Co6Ge5Al [Cmmm] by MACE-MPA-0 (machine-learned potential) => arithmetic mean of the Voigt and Reuss shear moduli 43.66 GPa, isotropic Young's modulus in the Voigt–Reuss–Hill (VRH) scheme 121.7 GPa, Poisson's ratio νH in the Hill approximation 0.394, aggregate compressional wave velocity VP 5.346 km/s, transverse elastic wave velocity in the polycrystal 2.240 km/s, θD from the mean sound velocity 331.1 K
Be2Sn2P3As [C2] by PET-OMAD-S (machine-learned potential) => arithmetic mean of the Voigt and Reuss shear moduli 43.28 GPa, isotropic Young's modulus in the Voigt–Reuss–Hill (VRH) scheme 108.1 GPa, Poisson's ratio νH in the Hill approximation 0.248, aggregate compressional wave velocity VP 5.435 km/s, transverse elastic wave velocity in the polycrystal 3.144 km/s, θD from the mean sound velocity 382.4 K
Sr2Au2PAs [P-6m2] by PBEsol+D3 => arithmetic mean of the Voigt and Reuss shear moduli 39.46 GPa, isotropic Young's modulus in the Voigt–Reuss–Hill (VRH) scheme 98.28 GPa, second-order elastic constant C11 155.5 GPa, second-order elastic constant C12 62.29 GPa, second-order elastic constant C13 27.26 GPa, second-order elastic constant C33 79.86 GPa
V7Rh6 [R-3m] by SevenNet-0 (machine-learned potential) => arithmetic mean of the Voigt and Reuss shear moduli 64.50 GPa, isotropic Young's modulus in the Voigt–Reuss–Hill (VRH) scheme 176.9 GPa, second-order elastic constant C11 356.9 GPa, second-order elastic constant C12 198.3 GPa, second-order elastic constant C13 141.8 GPa, second-order elastic constant C33 379.8 GPa
Ga4Al3P4As3 [Imm2] by PET-OMat-S (machine-learned potential) => arithmetic mean of the Voigt and Reuss shear moduli 43.43 GPa, isotropic Young's modulus in the Voigt–Reuss–Hill (VRH) scheme 108.1 GPa, Poisson's ratio νH in the Hill approximation 0.245, Vickers hardness (empirical model) 6.558 GPa, aggregate compressional wave velocity VP 5.807 km/s, transverse elastic wave velocity in the polycrystal 3.375 km/s
MnIrCoSn [F-43m] by PET-OMat-S (machine-learned potential) => arithmetic mean of the Voigt and Reuss shear moduli 68.73 GPa, isotropic Young's modulus in the Voigt–Reuss–Hill (VRH) scheme 182.6 GPa, second-order elastic constant C11 230.8 GPa, second-order elastic constant C12 149.9 GPa, second-order elastic constant C44 98.00 GPa, Poisson's ratio νH in the Hill approximation 0.328
MgCd2Sn2S5 [R-3m] by SevenNet-l3i5 (machine-learned potential) => arithmetic mean of the Voigt and Reuss shear moduli 22.81 GPa, isotropic Young's modulus in the Voigt–Reuss–Hill (VRH) scheme 61.34 GPa, second-order elastic constant C11 90.87 GPa, second-order elastic constant C12 49.70 GPa, second-order elastic constant C13 52.38 GPa, second-order elastic constant C33 103.4 GPa
CoIr2Pd3 [R32] by SevenNet-0 (machine-learned potential) => arithmetic mean of the Voigt and Reuss shear moduli 54.55 GPa, isotropic Young's modulus in the Voigt–Reuss–Hill (VRH) scheme 150.9 GPa, second-order elastic constant C11 297.3 GPa, second-order elastic constant C12 208.2 GPa, second-order elastic constant C13 141.2 GPa, second-order elastic constant C33 363.5 GPa
NaIn3P2Te2 [P-4m2] by SevenNet-l3i5 (machine-learned potential) (remark: doubtful: the cell is unstable against strain in DFT) => arithmetic mean of the Voigt and Reuss shear moduli 9.69 GPa, isotropic Young's modulus in the Voigt–Reuss–Hill (VRH) scheme 26.47 GPa, second-order elastic constant C11 62.64 GPa, second-order elastic constant C12 15.79 GPa, second-order elastic constant C13 22.28 GPa, second-order elastic constant C33 49.50 GPa
Nb3Ru3Ge2Si [P31m] by PET-OMat-S (machine-learned potential) => arithmetic mean of the Voigt and Reuss shear moduli 82.92 GPa, isotropic Young's modulus in the Voigt–Reuss–Hill (VRH) scheme 217.8 GPa, second-order elastic constant C11 325.5 GPa, second-order elastic constant C12 152.0 GPa, second-order elastic constant C13 143.0 GPa, second-order elastic constant C33 242.9 GPa
LaIrBiO6 [P-31c] by SevenNet-l3i5 (machine-learned potential) => arithmetic mean of the Voigt and Reuss shear moduli 33.29 GPa, isotropic Young's modulus in the Voigt–Reuss–Hill (VRH) scheme 89.42 GPa, second-order elastic constant C11 136.5 GPa, second-order elastic constant C12 54.94 GPa, second-order elastic constant C13 88.99 GPa, second-order elastic constant C33 120.9 GPa
Cd4SnSe5 [I-4] by MACE-MPA-0 (machine-learned potential) => arithmetic mean of the Voigt and Reuss shear moduli 4.52 GPa, isotropic Young's modulus in the Voigt–Reuss–Hill (VRH) scheme 13.01 GPa, second-order elastic constant C11 41.44 GPa, second-order elastic constant C12 33.82 GPa, second-order elastic constant C13 33.26 GPa, second-order elastic constant C33 44.14 GPa
Fe2PtPdNi4 [P4/mmm] by DFT (PBEsol) => arithmetic mean of the Voigt and Reuss shear moduli 105.0 GPa, isotropic Young's modulus in the Voigt–Reuss–Hill (VRH) scheme 272.5 GPa, second-order elastic constant C11 320.1 GPa, second-order elastic constant C12 175.9 GPa, second-order elastic constant C13 179.5 GPa, second-order elastic constant C33 309.0 GPa
TiSeS4 [P2/m], constrained to the ZrSeS4 lattice by r²SCAN+D3(BJ) => arithmetic mean of the Voigt and Reuss shear moduli 22.13 GPa, isotropic Young's modulus in the Voigt–Reuss–Hill (VRH) scheme 50.20 GPa, Poisson's ratio νH in the Hill approximation 0.134
InBi2S4 [Pbam] by MACE-MPA-0 (machine-learned potential) (remark: doubtful: it relaxed to a cell whose proportions differ from the given one's by over 8%) => arithmetic mean of the Voigt and Reuss shear moduli 8.23 GPa, isotropic Young's modulus in the Voigt–Reuss–Hill (VRH) scheme 19.70 GPa, Poisson's ratio νH in the Hill approximation 0.197, aggregate compressional wave velocity VP 1.932 km/s, transverse elastic wave velocity in the polycrystal 1.187 km/s, θD from the mean sound velocity 130.2 K
Al8N7As [Fmm2] by r2SCAN meta-GGA => arithmetic mean of the Voigt and Reuss shear moduli 109.2 GPa, isotropic Young's modulus in the Voigt–Reuss–Hill (VRH) scheme 272.6 GPa, Poisson's ratio νH in the Hill approximation 0.248, Vickers hardness (empirical model) 16.49 GPa, aggregate compressional wave velocity VP 9.658 km/s
TaPt6Ga [Cmmm] by MACE-MPA-0 (machine-learned potential) => arithmetic mean of the Voigt and Reuss shear moduli 81.71 GPa, isotropic Young's modulus in the Voigt–Reuss–Hill (VRH) scheme 221.2 GPa, ω_max(Γ) of the simulation cell 188.8 cm-1, ΔE relative to the P4/mmm configuration 27.27 meV atom⁻¹, Poisson's ratio νH in the Hill approximation 0.353, aggregate compressional wave velocity VP 4.362 km/s
CsRbLa2O4 [P-6m2] by SevenNet-l3i5 (machine-learned potential) => arithmetic mean of the Voigt and Reuss shear moduli 27.09 GPa, isotropic Young's modulus in the Voigt–Reuss–Hill (VRH) scheme 71.09 GPa, second-order elastic constant C11 136.8 GPa, second-order elastic constant C12 54.68 GPa, second-order elastic constant C13 26.29 GPa, second-order elastic constant C33 96.12 GPa
Ti2ZrPd4Ge2Si2 [Immm] by PET-OMat-S (machine-learned potential) => arithmetic mean of the Voigt and Reuss shear moduli 62.55 GPa, isotropic Young's modulus in the Voigt–Reuss–Hill (VRH) scheme 165.3 GPa, Poisson's ratio νH in the Hill approximation 0.321, aggregate compressional wave velocity VP 5.548 km/s, transverse elastic wave velocity in the polycrystal 2.846 km/s, θD from the mean sound velocity 377.3 K
Hf2NbSb [P4/mmm] by PET-OMat-S (machine-learned potential) => arithmetic mean of the Voigt and Reuss shear moduli 60.55 GPa, isotropic Young's modulus in the Voigt–Reuss–Hill (VRH) scheme 156.3 GPa, second-order elastic constant C11 194.3 GPa, second-order elastic constant C12 118.5 GPa, second-order elastic constant C13 63.63 GPa, second-order elastic constant C33 241.6 GPa
CdAt2 [I-42d] by PET-MAD-S 1.6 (machine-learned potential) (remark: doubtful: it relaxed to a cell whose proportions differ from the given one's by over 8%) => arithmetic mean of the Voigt and Reuss shear moduli 4.28 GPa, isotropic Young's modulus in the Voigt–Reuss–Hill (VRH) scheme 11.55 GPa, second-order elastic constant C11 15.78 GPa, second-order elastic constant C12 11.87 GPa, second-order elastic constant C13 10.97 GPa, second-order elastic constant C33 15.28 GPa
MgHg2ZnSe4 [R3m] by PET-OMat-S (machine-learned potential) => arithmetic mean of the Voigt and Reuss shear moduli 16.84 GPa, isotropic Young's modulus in the Voigt–Reuss–Hill (VRH) scheme 44.92 GPa, second-order elastic constant C11 71.10 GPa, second-order elastic constant C12 33.19 GPa, second-order elastic constant C13 29.44 GPa, second-order elastic constant C33 79.05 GPa
Pt5Cu [P-62m] by MEAM (force field) => arithmetic mean of the Voigt and Reuss shear moduli 64.05 GPa, isotropic Young's modulus in the Voigt–Reuss–Hill (VRH) scheme 177.2 GPa, second-order elastic constant C11 352.2 GPa, second-order elastic constant C12 216.3 GPa, second-order elastic constant C13 196.7 GPa, second-order elastic constant C33 346.2 GPa
MgSiSe3 [C2/c] by SevenNet-l3i5 (machine-learned potential) => arithmetic mean of the Voigt and Reuss shear moduli 14.64 GPa, isotropic Young's modulus in the Voigt–Reuss–Hill (VRH) scheme 38.56 GPa, Poisson's ratio νH in the Hill approximation 0.317, aggregate compressional wave velocity VP 3.728 km/s, transverse elastic wave velocity in the polycrystal 1.930 km/s, θD from the mean sound velocity 221.6 K
Ba2CrNbO6 [Fm-3m] by DFT (PBEsol) (remark: not the ground state) => arithmetic mean of the Voigt and Reuss shear moduli 107.1 GPa, isotropic Young's modulus in the Voigt–Reuss–Hill (VRH) scheme 266.7 GPa, second-order elastic constant C11 317.7 GPa, second-order elastic constant C12 102.3 GPa, second-order elastic constant C44 106.7 GPa, maximum local spin moment 2.627 μ_B
Mg3Sn2S2Te3 [R3m] by PET-OMat-S (machine-learned potential) => arithmetic mean of the Voigt and Reuss shear moduli 18.49 GPa, isotropic Young's modulus in the Voigt–Reuss–Hill (VRH) scheme 49.07 GPa, second-order elastic constant C11 69.30 GPa, second-order elastic constant C12 39.52 GPa, second-order elastic constant C13 32.51 GPa, second-order elastic constant C33 78.29 GPa
Fe2Co3PtNi2 [Pmm2] by MACE-MPA-0 (machine-learned potential) => arithmetic mean of the Voigt and Reuss shear moduli 87.43 GPa, isotropic Young's modulus in the Voigt–Reuss–Hill (VRH) scheme 228.6 GPa, Poisson's ratio νH in the Hill approximation 0.307, aggregate compressional wave velocity VP 5.494 km/s, transverse elastic wave velocity in the polycrystal 2.897 km/s, θD from the mean sound velocity 421.5 K
Hg3S2Te [P63mc] by Stillinger-Weber (force field) => arithmetic mean of the Voigt and Reuss shear moduli 17.57 GPa, isotropic Young's modulus in the Voigt–Reuss–Hill (VRH) scheme 47.69 GPa, second-order elastic constant C11 76.02 GPa, second-order elastic constant C12 44.43 GPa, second-order elastic constant C13 43.01 GPa, second-order elastic constant C33 90.27 GPa
MgGa2Se3Te [C2] by PET-OMat-S (machine-learned potential) => arithmetic mean of the Voigt and Reuss shear moduli 17.96 GPa, isotropic Young's modulus in the Voigt–Reuss–Hill (VRH) scheme 45.06 GPa, ω_max(Γ) of the simulation cell 279.2 cm-1, energy relative to the P1 ordering with 50% unlike pairs 7.140 meV atom⁻¹, Poisson's ratio νH in the Hill approximation 0.254, aggregate compressional wave velocity VP 3.498 km/s
Ba2MnTeO6 [Fm-3m] by r2SCAN meta-GGA => arithmetic mean of the Voigt and Reuss shear moduli 69.21 GPa, isotropic Young's modulus in the Voigt–Reuss–Hill (VRH) scheme 176.5 GPa, second-order elastic constant C11 199.0 GPa, second-order elastic constant C12 96.80 GPa, second-order elastic constant C44 84.79 GPa, maximum local spin moment 4.497 μ_B; vs observed: ordered moment 4.34 μB (for Mn, 2.1 K, neutron powder diffraction)
B5Al2As3Sb4 [R3m] by PET-OMAD-S (machine-learned potential) => arithmetic mean of the Voigt and Reuss shear moduli 41.30 GPa, isotropic Young's modulus in the Voigt–Reuss–Hill (VRH) scheme 106.2 GPa, second-order elastic constant C11 122.7 GPa, second-order elastic constant C12 37.61 GPa, second-order elastic constant C13 69.41 GPa, second-order elastic constant C33 180.0 GPa
MgMnCo2 [R-3m], constrained to the MgMnRh2 lattice by PET-OMat-S (machine-learned potential) => arithmetic mean of the Voigt and Reuss shear moduli 15.60 GPa, isotropic Young's modulus in the Voigt–Reuss–Hill (VRH) scheme 42.64 GPa, Poisson's ratio νH in the Hill approximation 0.366, aggregate compressional wave velocity VP 3.588 km/s, transverse elastic wave velocity in the polycrystal 1.647 km/s, θD from the mean sound velocity 228.1 K